Compound & Symmetry & System & experiment & Method & Remark & Calculated band gap [eV] \\
\hline
Mg$_{2}$ZnTe$_{3}$ & Cc, no. 9 & start: r²SCAN & - & GW (G0W0 from r2SCAN) & - & 3.53 \\
Ba$_{5}$Nb$_{4}$O$_{15}$ & P-3m1, no. 164 & - & band gap = 3.85 eV (layered perovskite) & HSE06 & - & 4.14 \\
NaAlSe$_{2}$ & I4/mcm, no. 140 & - & - & HSE06 & - & 3.21 \\
In$_{31}$TcTe$_{16}$Se$_{32}$ & Cm, no. 8 & - & - & HSE06 & - & 1.18 \\
alpha-molybdic anhydride & Pnma, no. 62 & - & band gap = 2.8 eV (powder, diffuse reflectance) & DD-RSH-CAM with spin-orbit coupling & - & 4.23 \\
beta-distrontium silicate & - & - & - & HSE06 & - & 6.44 \\
Ag$_{2}$InGaSe$_{4}$ & I-4, no. 82 & - & AgGa0.5In0.5Se2 (alloy, I-42d): band gap = 1.4 eV (optical transmission edge) & HSE06 & - & 1.18 \\
AgBC4N4 & P-43m & - & - & HSE06 & - & 6.12 \\
K$_{3}$BiAs$_{6}$Se$_{12}$ & P-3, no. 147 & - & - & DD-r2SCANH with spin-orbit coupling & - & 2.07 \\
Ho$_{2}$S$_{3}$ (diholmium trisulfide) & Pnma, no. 62 & - & Ho2S3 (monoclinic, P21/m): band gap = 2.58 eV & HSE06 & 4f levels left out & 1.37 \\
Cu$_{2}$CdSiS$_{4}$ & I-42m, no. 121 & - & Cu2CdSiS4 (wurtz-stannite, Pmn21): band gap = 2.45 eV (300 K, indirect) & r²SCAN & - & 1.41 \\
Zn$_{4}$Se$_{3}$S & R3m, no. 160 & - & - & DD-RSH-CAM with spin-orbit coupling & - & 2.95 \\
ZnTeO$_{4}$ & P2$_{1}$/c, no. 14 & - & - & HSE06 & - & 2.51 \\
TlBa$_{16}$Cu$_{15}$O$_{24}$ & Cm, no. 8 & - & - & r2SCANh & - & 2.67 \\
CaAl2H8 & P21/c & - & - & HSE06 & - & 4.16 \\
Sn$_{2}$O$_{3}$ (ditin trioxide) & P2$_{1}$/c, no. 14 & - & - & HSE06 & - & 2.59 \\